H3CO–Si(CH2)–O–Si(O)(O)–F dimer under +1% strain by DFT-PBE -> strain plus steric repulsion energy 1.28 eV per dimer, ionisation energy I 4.29 eV
tantalum platinum silicide (TaPt5Si) [P4/nmm] by DFT-r2SCAN -> formation enthalpy -0.77 eV/atom
HfO2: polar orthorhombic HfO2 with 2 Si added, and 2 Hf and 1 O removed, in charge state +2, structure 2ee438 by PBEsol -> total energy change from the initial state -0.81 eV
PbAl12O19 (lead hexaaluminate) [P6_3/mmc] by DFT-r2SCAN -> calculated minimum direct energy gap 5.21 eV
radium barium palladium phosphide (RaBaPd2P2) [P2_1] by DFT-r2SCAN -> ρ 7.19 g/cm^3, decomposition energy ΔEd (compound minus competing phases) 14 meV atom⁻¹, E_coh per atom 4.12 eV/atom, total DOS at the Fermi energy 0.31 per eV per atom
tungsten molybdenum zinc carbide (WMoZn2C) [P3m1] by DFT-r2SCAN -> magnetization M 0.00 Bohr magnetons per atom
SiO2: α-quartz with 1 O and 3 H added, and 1 Si removed, structure 020fbe by PBEsol -> total energy change from the initial state -9.78 eV
rhombohedral boron nitride by r2SCAN+D4 -> magnetization M 0.00 Bohr magnetons per atom
platinum rhodium fluoride (PtRhF5) [C2/c] by DFT-r2SCAN -> magnetization M 0.00 Bohr magnetons per atom
ZnAg2SiO4 [I-4] by r2SCAN+rVV10 -> magnetization M 0.00 Bohr magnetons per atom
Au/Ir/Pd(111) (ε = −0.3%) by RPBE with the computational hydrogen electrode -> overpotential for ORR 0.774 V
Cs2(IO3)I [R3m] by DD-r2SCANH with spin-orbit coupling -> calculated VBM–CBM gap 5.90 eV
Th2CTeSe (11-22) [P3m1] by r2SCAN+D4 -> γ_surf 0.26 J/m²
H–Si–O–Si–H dimers at −1% strain by DFT-PBE -> strain plus steric repulsion energy 0.20 eV per dimer
zirconium gallium antimonide (ZrGaSb) [I4/mmm] by DFT-r2SCAN -> calculated VBM–CBM gap 0.00 eV
Ba2PdAu [P21/m] by DFT-r2SCAN -> formation enthalpy -0.67 eV/atom
InNiAsO6 [P-31c] by r2SCAN+rVV10 -> calculated VBM–CBM gap 1.60 eV
MnP-type NiSi [Pnma], interstitial H by DFT-r2SCAN -> H binding energy (one added atom) -1.13 eV, lattice volume expansion due to a single hydrogen interstitial 3.2 Å³, ΔM_tot of the cell on adding one H atom 0.00 μB
intermetallic PdTlPbBi (100) [Cmc2_1] by r2SCAN+rVV10 -> WF 3.77 eV
Si(111) surface with 2/3 ML Cl and 1/3 ML NC by DFT-PBEsol (remark: counted from the hydrogen-terminated face) -> induced surface stress -0.142 N/m
H2N–Si–NH–Si(O)(O)–CH3 surface dimer under +2% strain by DFT-PBE -> strain plus steric repulsion energy 0.56 eV per dimer, ionisation energy I 3.71 eV
Pt3Sn [I4/mmm], (114) surface by DFT-r2SCAN -> WF 5.10 eV
VCsTeO6 [P3] by r2SCAN+U -> calculated minimum direct energy gap 1.98 eV
intermetallic La2Pt2Pb [P4/mbm] by DFT-r2SCAN -> formation enthalpy -1.15 eV/atom
ZnTe [F-43m] by DFT-HSE06 -> V/N 29.1 Å³ per atom [lab value: volume 28.22 Å³/atom (diffraction)]
NiCu3Zn [Cmmm] by DFT-r2SCAN -> V/N 11.5 Å³ per atom
barium silver fluoride (Ba4Ag3F11) [Immm] by r2SCAN+rVV10 -> formation enthalpy -3.02 eV/atom
CaOHI [Pnma] by r2SCAN+rVV10 -> magnetization M 0.00 Bohr magnetons per atom
beta1-ZnPd (211) by DFT-r2SCAN -> γ_surf 1.57 J/m²
spinel cadmium indate (111) [Fd-3m] by r2SCAN+rVV10 -> electron affinity χ from a semilocal functional 4.14 eV, semilocal ionization energy 5.70 eV
HgBa2O2Cl2 [Cmce] by DFT-r2SCAN -> formation enthalpy -2.25 eV/atom
calcium beryllium oxide (CaBeO2) [I-42d], compare: mixture by PBEsol against the same mixture -> E(compound) − E(competing-phase mixture) in PBEsol 174 meV atom⁻¹